Calculated properties

With GGA-PBEsol, we obtain for Ag2CuTaTe4 (space group P-42m) (at 3 GPa) a computed smallest direct gap of 1.384 eV. With TPSSh, we obtain for Sr3GeO5 (space group P-43m) (at 10 GPa) a computed smallest direct gap of 3.675 eV. Calculations on rocksalt CdS (+1% uniaxial strain along [111], other dimensions held) with PBEsol+D3 (remark: doubtful: the gap is so narrow that the bands may be crossed or inverted) yield a computed smallest direct gap of 1.943 eV. As measured, unstrained CdS (hexagonal, P63mc) has a band gap of 2.42 eV. With WC, we obtain for Ag3NbS2TeSe (space group Cm) (-2% biaxial strain in the (001) plane) a computed smallest direct gap of 1.622 eV. Calculations on ordered Sc0.5Ga0.25Al0.25N (space group P4/mmm) (at 7.5 GPa) with M08-HX yield a computed smallest direct gap of 4.741 eV. With N12-SX, we obtain for TiSiC2 (space group P-4m2) (+0.8% uniaxial strain along [100]) a computed smallest direct gap of 1.796 eV. Calculations on InAl2P3 (space group Imm2) (-1.2% biaxial strain in the (001) plane) with M05 yield a computed smallest direct gap of 3.436 eV. Calculations on BaTiPb2O6 (space group P4mm) with r²SCAN yield a computed smallest direct gap of 1.379 eV. With HISS, we obtain for BiBr3 (space group C2/m) (-0.5% biaxial strain in the (001) plane) a computed smallest direct gap of 3.749 eV. Calculations on double perovskite Ba2CdWO6 (space group Fm-3m) with HSE yield a computed smallest direct gap of 4.738 eV. With HSE, we obtain for rhombohedral Al4C3 (-4.5% uniaxial strain along [1-100]) a computed smallest direct gap of 2.747 eV. Calculations on SrAl2O4 (space group C2) (+0.75% biaxial strain in the (010) plane) with HSE yield a computed smallest direct gap of 6.002 eV. Experiment gives unstrained SrAl2O4 (P21) a band gap of 6.5 eV. Calculations on RhAl3S6 (space group R-3) (+1.6% uniaxial strain along [0001], other dimensions held) with DFT-LDA yield a computed smallest direct gap of 0.950 eV. With r²SCAN, we obtain for InPO4 (space group I-4) a computed smallest direct gap of 4.464 eV. Calculations on Rb2AcBiS4 (space group P2/m) (at 4 GPa) with DSH yield a computed smallest direct gap of 3.452 eV. Calculations on VS2IBr (space group P-1) with DD-PBE0+SOC yield a computed smallest direct gap of 1.824 eV. With GGA-PBEsol, we obtain for NaAlAsH (space group P63mc) a computed smallest direct gap of 2.422 eV. With GW (G0W0@HSE06), we obtain for BaSiTeO6 (space group P-6c2) a computed smallest direct gap of 6.982 eV. With HSE, we obtain for InAl5As3P3 (space group P3m1) a computed smallest direct gap of 2.033 eV. With r²SCAN, we obtain for Sr2AuSb (space group Amm2) (remark: doubtful: the gap is so narrow that the bands may be crossed or inverted) a computed smallest direct gap of 0.201 eV. With HSE, we obtain for ordered Mg0.75Zn0.25Se (space group Amm2) (+2% biaxial strain in the (010) plane, other dimensions held) a computed smallest direct gap of 2.965 eV. Calculations on Na2HfSeO6 (space group R-3) (on the lattice of Na2HfTeO6) with HSE yield a computed smallest direct gap of 3.260 eV. With r2SCAN+D3(BJ), we obtain for Ba3AsBr3 (space group Pm-3m) a computed smallest direct gap of 1.183 eV. Calculations on TiSnPtS6 (space group R3) (at 2 GPa) with HSE06+D3(BJ) yield a computed smallest direct gap of 1.338 eV.